Simulation summary

Q: What does LAK give for CdScAlTe4 (space group I-4)?
A: The calculated smallest direct gap is 1.939 eV.

Q: What does HSE06@PBE give for niobium(V) oxide (space group Pbam, #55)?
A: The calculated smallest direct gap is 4.476 eV.
As measured, Nb2O5 (orthorhombic, Pbam) has a band gap of 3.5 eV.

Task: estimate the DFT-PBEsol result for InGaAl2N4 (space group P3m1, #156).
Answer: calculated smallest direct gap 1.224 eV

Task: estimate the DFT-r2SCAN result for BAlP2 (space group P-4m2, #115).
Answer: calculated smallest direct gap 1.042 eV

Task: estimate the HSE03 result for a sheet of HfTiS2Se2 (+0.8% biaxial strain in its plane).
Answer: calculated smallest direct gap 0.816 eV

Task: estimate the GW (G0W0@PBE) result for lanthanum scandate (space group P3m1, #156) (at the lattice parameters of LaYO3).
Answer: calculated smallest direct gap 5.127 eV
Experiment gives unstrained LaScO3 (Pnma) a band gap of 6.0 eV (onset of optical conductivity).

Task: estimate the HSE06@PBE result for anti-Ruddlesden–Popper Ca4As2O (+2% [001] uniaxial strain, lateral dimensions fixed).
Answer: calculated smallest direct gap 2.384 eV

Q: What does LDA (VWN) give for Sr2ZrSnO6 (space group I4/m, #87) (-1.6% [001] uniaxial strain)?
A: The calculated smallest direct gap is 4.130 eV.

Task: estimate the HSE06@PBE result for ordered Sn0.5Si0.5C (space group I-42d, #122).
Answer: calculated smallest direct gap 2.090 eV

Task: estimate the DFT-PBE result for Hg2Zn2S3Se (space group P3m1, #156).
Answer: calculated smallest direct gap 0.181 eV

Q: What does WC give for GeZrO4 (space group P4/nbm, #125)?
A: The calculated smallest direct gap is 3.411 eV.

Task: estimate the DFT-PBE result for HfTi3O8 (space group C222) (-3% biaxial strain in the (001) plane).
Answer: calculated smallest direct gap 2.197 eV

Task: estimate the HSE03 result for LiMnSnO4 (space group Pmc21, #26) (collinear AFM, moments changing sign from one (001) plane to the next).
Answer: calculated smallest direct gap 2.433 eV and largest spin moment on one atom 3.767 μB

Task: estimate the rSCAN result for baddeleyite-type titania (space group P21/c, #14) (biaxial ε∥ = +1%, (100) plane).
Answer: calculated smallest direct gap 2.685 eV
As measured, unstrained TiO2 (anatase, I41/amd) has a smallest direct gap of 3.98 eV (experiment quoted from earlier work).

Task: estimate the DFT-PBEsol result for Li4TaBiV2O12 (space group R3) (+1.6% biaxial strain in the (0001) plane).
Answer: calculated smallest direct gap 1.585 eV

Q: What does RPBE give for ordered Ge0.5Si0.5S2 (space group I-4, #82) (+2.4% [110] uniaxial strain)?
A: The calculated smallest direct gap is 2.474 eV.

Q: What does rev-vdW-DF2 give for cubic indium germanate?
A: The calculated smallest direct gap is 1.470 eV.
In the lab, In2Ge2O7 (C2/m) shows a band gap of 4.43 eV.

Q: What does GW (G0W0@PBE) give for GeC5 (space group P3m1, #156) (+2.4% equibiaxial strain in (0001), other strain components zero)?
A: The calculated smallest direct gap is 3.507 eV.

Q: What does PBE0 give for magnesium orthotitanate (space group Fd-3m, #227) (at the lattice parameters of Mg2SiO4)?
A: The calculated smallest direct gap is 7.342 eV.

Q: What does HSE06@PBE give for h-boron nitride (biaxial ε∥ = -2%, (0001) plane)?
A: The calculated smallest direct gap is 5.031 eV.
Measurements on BN (hexagonal (layered), P63/mmc) find a smallest direct gap of 6.42 eV (film, 300 K, photocurrent excitation spectroscopy).

Q: What does DFT-HSE06 give for Li2PbGeS4 (space group I-4, #82) (-3% equibiaxial strain in (001), other strain components zero)?
A: The calculated smallest direct gap is 2.502 eV.

Q: What does PBE0@PBE give for rutile zinc difluoride (space group P42/mnm, #136)?
A: The calculated smallest direct gap is 6.879 eV.
Experiment gives it a band gap of 7.0 eV.

Task: estimate the HSE06@PBE result for MgZn3S4 (space group P3m1) (-2.4% uniaxial strain along [0001]).
Answer: calculated smallest direct gap 3.595 eV
Experimentally, Zn0.75Mg0.25S (alloy, P63mc) has a band gap of 3.95 eV (film, 300 K, optical transmission).

Q: What does GW (G0W0@PBE) give for matlockite (PbFCl) (space group P4/nmm, #129)?
A: The calculated smallest direct gap is 4.778 eV.
In experiments on it, the band gap is 5.2 eV (single crystal, reflection spectroscopy).

Q: What does HSE06@PBE give for tin(IV) sulfide (space group I4/m, #87)?
A: The calculated smallest direct gap is 1.140 eV.
As measured, SnS2 (CdI2 type, P-3m1) has a smallest direct gap of 2.88 eV (single crystal, forbidden direct transitions, optical absorption).

Task: estimate the revPBE result for an isolated sheet of SnBiSbTe4.
Answer: calculated smallest direct gap 0.864 eV

Q: What does r2SCAN+D3(BJ) give for Sc2Si2O7 (space group P21/m)?
A: The calculated smallest direct gap is 5.184 eV.

Task: estimate the rev-vdW-DF2 result for ordered Mo0.5W0.5Te2 (space group C2/m, #12) (+2.4% [010] uniaxial strain).
Answer: calculated smallest direct gap 0.946 eV

Task: estimate the DFT-r2SCAN result for Cd2ZnS2Se (space group Cm).
Answer: calculated smallest direct gap 1.598 eV

Task: estimate the GLLB-SC result for a sheet of CdBr2 (on the lattice of CdCl2).
Answer: calculated smallest direct gap 5.468 eV

Q: What does HSE06@PBE give for Li2TaNbO6 (space group C2, #5) (+2.4% [010] uniaxial strain)?
A: The calculated smallest direct gap is 5.834 eV.

Task: estimate the DFT-HSE06 result for an isolated sheet of ordered MoS0.5Se1.5 (+4% uniaxial strain along the shortest lattice vector).
Answer: calculated smallest direct gap 1.806 eV